Compound  Symmetry  System  observed  Functional  Remark  Volume [Å³ per atom]
Sc2ZrPd  P4/mmm  -0.5% biaxial strain in the (001) plane  -  PBEsol  -  20
MgCd2Zn2O5  I-4m2  -1.6% biaxial strain in the (001) plane  -  SCAN+rVV10  -  13
TlCaSbCl6  P312  -  -  PBEsol  -  31
Co4PdPt  Cm  -  -  EAM (force field)  -  12
Zr4IrZn3  Pmmm  -  -  r²SCAN  doubtful: it relaxed to a cell whose proportions differ from the given one's by over 8%  18
BaHg2  Imma  -  -  PET-MAD-S 1.6 (machine-learned potential)  -  31
La4Bi3Te  P2/c  -0.5% biaxial strain in the (100) plane  -  HSE06  -  36
Si5CSn4  R3m  at 3 GPa  -  PBEsol  -  22
Pt5Ni4Co  P4/mmm  -  -  EAM (force field)  -  13
Ir4Co  R-3m  -  -  N12  -  13
CrIr3Ru2  Amm2  -0.5% uniaxial strain along [010]  -  PBEsol  -  13
LaCeCu2Si2  P-6m2  -  -  LDA  -  19
LaPdZn  Pnma  -  -  HSE12s  -  22
Ta3VCrN5  R3m  -  -  r²SCAN  -  10
B2 TiIr  -  at 8 GPa  TiIr (P4/mmm) at ambient pressure: volume 15.21 Å³/atom (diffraction)  AM05  -  14
C2N2S  Cmce  -  C2N2S (Pbca): volume 18.88 Å³/atom (diffraction)  r2SCAN+D3(BJ)  -  19
W2Mo2S2Te5Se  Cm  +1.5% biaxial strain in the (001) plane  -  r2SCAN+D3(BJ)  -  24
SrFeRhAs2  F222  F222 order  -  PET-OMat-S (machine-learned potential)  -  19
SnGe5S3Te3  Cm  -  -  PBEsol  -  24
MoPt3  R-3m  -  -  r²SCAN  -  15
Pd7Cu2  C2/m  -  -  BEEF-vdW  -  15
Ba2Pt3AgSn4  P-4m2  -  -  HSE06  -  25
HfTiSe2Te2  P3m1  at 1.5 GPa  -  rev-vdW-DF2  -  25
PbS  Cmcm  at 2 GPa  PbS (Fm-3m) at ambient pressure: volume 25.98 Å³/atom (200 K, diffraction)  LDA  -  23
laitakarite (Bi4Se3)  -  -2% biaxial strain in the (10-10) plane  unstrained Bi4Se3 (R-3m): volume 30.08 Å³/atom (diffraction)  r2SCAN+D3(BJ)  -  30
NbPt2Al  Fm-3m  -  -  BLYP  -  17
Sr2PtIn3Ga4  P-4m2  -  -  MS-B86bl  -  24
HfSi3C4  Amm2  Pm order  -  r²SCAN  -  12
Ti3Co5Al4  Pmm2  +1.5% biaxial strain in the (010) plane  -  PET-OMat-S (machine-learned potential)  -  13
La7YO12  Pm  at 6 GPa  -  PET-OMAD-S (machine-learned potential)  -  15
Sr4Bi3SbO14  C2/m  -  -  SevenNet-l3i5 (machine-learned potential)  -  15
KIrS2  P-3m1  -  -  GAM  -  21